Computed values

Task: estimate the GGA-PBE result for monoclinic In$_3$Ag$_5$Cu$_2$ (Pm) (+1.5% equibiaxial strain in (001)).
Answer: calculated band gap 0.00 eV

Task: estimate the HSE06@PBE result for chalcopyrite magnesium silicon phosphide.
Answer: calculated band gap 1.93 eV
When MgSiP2 (I-42d) is measured, the band gap is 2.34 eV (chalcopyrite, UV-vis-NIR transmittance).

Q: What does LDA give for orthorhombic NiCo$_3$Si$_8$ (Pmmm) (+1% [001] uniaxial strain)?
A: The calculated band gap is 0.00 eV.

Q: What does PBE0 give for rhombohedral ordered Bi$_2$S$_{1.5}$Te$_{1.5}$ (R3m) (+1% equibiaxial strain in (0001))?
A: The calculated band gap is 1.10 eV.
Experimentally, unstrained Bi2S1.5Te1.5 (alloy, R-3m) has a band gap of 0.2 eV (ARPES at 10-80 K).

Q: What does WC give for AgCuCl2 (P4/mmm)?
A: The calculated band gap is 0.00 eV.

Task: estimate the HSE06@PBE result for defect chalcopyrite zinc thiogallate (+1% [100] uniaxial strain).
Answer: calculated band gap 3.43 eV

Q: What does GGA-PBEsol give for cubic SnCu$_4$Mg (F-43m) ([110] axis strained by +2%, remaining dimensions unchanged)?
A: The calculated band gap is 0.00 eV.

Task: estimate the HSE06@PBE result for trigonal AgKBr$_2$ (P-3m1) (+1.5% (0001) biaxial strain, out-of-plane dimension fixed).
Answer: calculated band gap 3.54 eV

Q: What does LDA give for defect chalcopyrite cadmium gallium telluride?
A: The calculated band gap is 1.02 eV.

Q: What does GW (G₀W₀@PBE) give for α-calcium fluoride (+1.2% equibiaxial strain in (001))?
A: The calculated band gap is 10.44 eV.
In experiments on unstrained CaF2 (Fm-3m), the band gap is 11.6 eV (band edge from absorption shoulder above the 11.2 eV exciton peak, VUV optical spectroscopy).

Task: estimate the r²SCAN result for triclinic Sn$_2$Si$_7$C (P1) (+1.2% equibiaxial strain in (001)).
Answer: calculated band gap 0.00 eV

Task: estimate the LAK result for H2MnO2 (C2/m) (+2% uniaxial strain along [100], other dimensions held).
Answer: calculated band gap 1.66 eV